DFT results

Sr6SnS8 (Fm-3m) by PBEsol+D3 => calculated E<sub>g</sub> (direct) 1.157 eV
Cu2 Mg1 Se3 Sn1 Te1 (No. 8) by N12 (remark: doubtful: the gap is so narrow that the bands may be crossed or inverted) => calculated E<sub>g</sub> (direct) 0.052 eV
As4 Ca3 P2 Sr3 (No. 189) by HISS => calculated E<sub>g</sub> (direct) 1.929 eV
Mg<sub>3</sub>ZnS<sub>4</sub> (magnesium zinc sulfide) (No. 121) by WC => calculated E<sub>g</sub> (direct) 2.907 eV
Ga3AlPAs3 (R3m), at 6 GPa by BLYP => calculated E<sub>g</sub> (direct) 1.302 eV
GaNbO<sub>4</sub> (gallium niobate) (No. 82), at the lattice parameters of GaVO<sub>4</sub> by LDA+U => calculated E<sub>g</sub> (direct) 4.609 eV
MgSc<sub>2</sub>HfO<sub>6</sub> (magnesium scandium hafnium oxide) (No. 146) by HISS => calculated E<sub>g</sub> (direct) 7.367 eV
AgHg<sub>2</sub>GaTe<sub>4</sub> (silver mercury gallium telluride) (No. 121) by HSEsol+SOC => calculated E<sub>g</sub> (direct) 0.188 eV
intermetallic TaNiGa (No. 216), +2% biaxial strain parallel to (001), zero out-of-plane strain by TPSS (remark: doubtful: the gap is so narrow that the bands may be crossed or inverted) => calculated E<sub>g</sub> (direct) 0.141 eV
Ca1 Pb1 S1 Se1 (No. 160) by PBEsol => calculated E<sub>g</sub> (direct) 1.440 eV
Ca2SnO4 (Pbam), -3% biaxial strain in the (001) plane by HISS => calculated E<sub>g</sub> (direct) 5.736 eV, strain energy 21.44 meV per atom, mean in-plane normal stress in the tension-positive convention -9.172 GPa [experiment: unstrained Ca2SnO4 (Pbam): band gap = 5.05 eV]
As1 In5 P3 Sb1 (No. 8), +2.25% biaxial strain parallel to (001), zero out-of-plane strain by GW (G0W0@HSE06) => calculated E<sub>g</sub> (direct) 0.513 eV
In<sub>2</sub>GaAlN<sub>4</sub> (indium gallium aluminum nitride) (No. 111), (001) in-plane biaxial strain of -1% by HSE06 => calculated E<sub>g</sub> (direct) 1.909 eV
alpha-ZnP2 (P43212), -2.25% uniaxial strain along [001] by HSE06 => calculated E<sub>g</sub> (direct) 2.110 eV [experiment: unstrained ZnP2 (P41212): smallest direct gap = 2.46 eV (optical spectra)]
O1 Sr1 Te1 Zn1 (No. 186) by HSE06 => calculated E<sub>g</sub> (direct) 2.890 eV
Br6 Li2 Rb1 Sb1 (No. 148), (0001) in-plane biaxial strain of -1.6% by DSH => calculated E<sub>g</sub> (direct) 5.037 eV
CsInO2 (R-3m) by r2SCAN => calculated E<sub>g</sub> (direct) 2.686 eV
intermetallic LiNbOsPb (No. 216) by HSE06 => calculated E<sub>g</sub> (direct) 1.817 eV, directional harmonic mean hole mass ⟨1/m<sub>h</sub>*⟩⁻¹ 0.438 m_e
CaO2 (Cmcm), +3% biaxial strain in the (001) plane, other dimensions held by HSE06 => calculated E<sub>g</sub> (direct) 4.867 eV, strain energy 10.98 meV per atom, mean in-plane normal stress in the tension-positive convention 4.109 GPa
Sc<sub>3</sub>Al<sub>2</sub>N<sub>5</sub> (scandium aluminum nitride) (No. 166), +3% biaxial strain parallel to (0001), zero out-of-plane strain by r²SCAN-L => calculated E<sub>g</sub> (direct) 1.932 eV
S3 Se2 Te1 Zn6 (No. 156), (0001) in-plane biaxial strain of +1.5% by HSEsol+SOC => calculated E<sub>g</sub> (direct) 0.979 eV, strain energy 4.159 meV per atom, mean in-plane normal stress in the tension-positive convention 1.997 GPa
CuBC<sub>4</sub>N<sub>4</sub> (copper(I) tetracyanoborate) (No. 215), (111) in-plane biaxial strain of -2.4% by LDA => calculated E<sub>g</sub> (direct) 3.505 eV
Ag2 Mg1 O4 Si1 (No. 12) by HSE06 => calculated E<sub>g</sub> (direct) 2.828 eV
Al2 In1 N1 P2 (No. 44) by HSE06 => calculated E<sub>g</sub> (direct) 1.777 eV
GaIn<sub>4</sub>N<sub>5</sub> (gallium indium nitride) (No. 44) by r2SCAN (remark: doubtful: the gap is so narrow that the bands may be crossed or inverted) => calculated E<sub>g</sub> (direct) 0.118 eV [experiment: Ga0.2In0.8N (alloy, P63mc): band gap = 0.98 eV (film, 10 K, photoluminescence)]
MgZnO<sub>2</sub> (magnesium zinc oxide) (No. 115), under an applied pressure of 5 GPa by DD-r²SCANH => calculated E<sub>g</sub> (direct) 5.024 eV [experiment: MgZnO2 (alloy, P63mc): band gap = 4.5 eV (film)]
Mg<sub>2</sub>ZnO<sub>3</sub> (magnesium zinc oxide) (No. 187) by PBEsol+D3(BJ) => calculated E<sub>g</sub> (direct) 2.513 eV
huanzalaite (magnesium tungsten oxide) by HSE06 => calculated E<sub>g</sub> (direct) 5.039 eV [experiment: band gap = 4.06 eV (wolframite, monoclinic)]
MgZn5S4Te2 (Cm) by HSE06 => calculated E<sub>g</sub> (direct) 2.024 eV
Sr<sub>2</sub>Mg<sub>3</sub>O<sub>5</sub> (strontium magnesium oxide) (No. 71) by HISS => calculated E<sub>g</sub> (direct) 4.230 eV
cubic perovskite cesium calcium chloride (No. 221) by HSE06 => calculated E<sub>g</sub> (direct) 6.919 eV
Ge3 Se1 Sn2 Te4 (No. 160), -2.4% biaxial strain parallel to (11-20), zero out-of-plane strain by revPBE0+SOC => calculated E<sub>g</sub> (direct) 0.770 eV